Simulation summary

LDA predicts that a nanosheet of rhombohedral GeBiSbTe4 in #160 (2 ML) has an E_vac − E_CBM of 4.34 eV.
r²SCAN predicts that the (111) surface of In in Im-3m (15.1 Å film) (remark: doubtful) has a specific surface energy of 0.29 J/m2. Experimentally, In (I4/mmm) has a mean surface energy of 0.6 J/m².
AM05 predicts that Pb substituting for Ag in AgInS2 in Fdd2 (under -1% of biaxial strain in the (110) plane, 1 in 8) has a calculated largest energy gap near the Fermi level of 0.619 eV and a calculated HOMO-LUMO gap of 0.000 eV. As measured, undoped AgInS2 (chalcopyrite, I-42d) has a band gap of 1.9 eV (298 K, low-temperature form).
PBE predicts that the (110) surface of CSi2 in Imma (5.1 Å film) has an E_vac − E_CBM of 4.16 eV.
WC predicts that Hf3CrN4 in P4/mmm has a magnetic moment of 0.34 μB/atom.
r²SCAN predicts that TaNb3N4 in Pmm2 has a mean atomic volume of 10.8 A^3/atom.
RPBE gives a nanosheet of BiTeI (biaxial strain ε∥ = +0.75%) (remark: doubtful) an E_vac − E_CBM of 4.03 eV.
LDA gives a nanosheet of monoclinic TiPtSe2Te2 in #6 (2 ML) a N(E) within ~0.2 eV of EF of 0.280 states/eV per atom.
WC predicts that theta-Al2O3 in C2/m (remark: doubtful: it includes the strain energy of another functional's geometry) has a formation energy of -3.06 eV/atom. When Al2O3 (α, R-3c) is measured, the formation enthalpy is -1669.8 kJ/mol (298 K).
PBEsol gives a (100)-oriented surface of monoclinic Ti4MoN5 in #12 (4.3 Å slab) an average distance from each atom to its closest neighbor of 1.935 Å, a film thickness measured between the outermost atomic centers of 3.252 Å and a shortest interatomic distance of 1.902 Å.
r²SCAN gives rhombohedral Li3In2 in #166 a formation energy of -0.37 eV/atom. Measurements on it find a formation enthalpy of -130.5 kJ/mol (298 K, solution calorimetry in liquid tin).
HSE06+D3(BJ) predicts that a nanosheet of hexagonal InTe in #187 (thickness 1 layer) has a calculated band-gap energy of 2.35 eV. In the lab, InTe (P63/mmc) shows a band gap of 2.1 eV (film, 1 layer, scanning tunnelling spectroscopy).
MACE-MPA-0 (machine-learned potential) gives a neutral Ag-on-Zn antisite in PtAgCuZn in Pmm2 (32-atom cell, from the pure elements) a defect formation energy of 0.49 eV.
PET-OMat-S (machine-learned potential) predicts that rhombohedral ordered LiTa0.5Nb0.5O3 in #146 has a mean atomic volume of 10.9 A^3/atom.
PBE predicts that rhombohedral TiTa2NbC4 in #160 has a unit-cell parameter a of 3.146 Å and a c of 30.77 Å.
PBEsol gives the neutral nitrogen vacancy (next to 6 Mo) in hexagonal ordered W0.25Mo0.75N in #187 (32 atoms per supercell, pure elements as reference) a defect formation energy of 1.77 eV.
LDA gives a nanosheet of rhombohedral MnZnPCl in #160 (thickness 1 layer) (remark: not the ground state; doubtful) a work function of 5.08 eV.
PBE predicts that a nanosheet of rhombohedral ordered InSe0.5S0.5 in #160 (2 ML) (remark: doubtful) has a valence band maximum below the vacuum level of 6.04 eV.
PET-MAD-S 1.6+D3(BJ) (machine-learned potential) gives rhombohedral ordered Cd0.2Hg0.8Te in #160 a softest optical mode frequency at q = 0 (negative if unstable) of 12.67 cm⁻¹.
PBE gives a neutral Sn-on-Mn antisite in AuMnSn in F-43m (24-atom cell, from the pure elements) a defect formation energy of 0.30 eV.
HSE03 gives a (11-20)-oriented surface of wurtzite AlN (7.8 Å slab) a valence band maximum below the vacuum level of 6.33 eV. Measurements on AlN (P63mc) find an ionisation energy of 9.5 eV (air-exposed epitaxial film, unchanged after sputter and anneal, synchrotron ARUPS).
PBE gives orthorhombic ordered Hf0.5Ti0.5Si2 in #38 (at a (010) biaxial strain of -2.4%, indices referred to the ordered structure's axes) a N(E) within ~0.4 eV of EF of 0.289 states/eV per atom.
LDA gives rhombohedral GeSb2Se4 in #166 (remark: doubtful: it includes the strain energy of another functional's geometry) a formation energy of -0.05 eV/atom.
PBE predicts that a (010)-oriented surface of orthorhombic SiO2 in #33 (14.3 Å slab) has an E_vac − E_CBM of 4.32 eV. Experimentally, SiO2 (amorphous) has an electron affinity of 0.9 eV (298 K).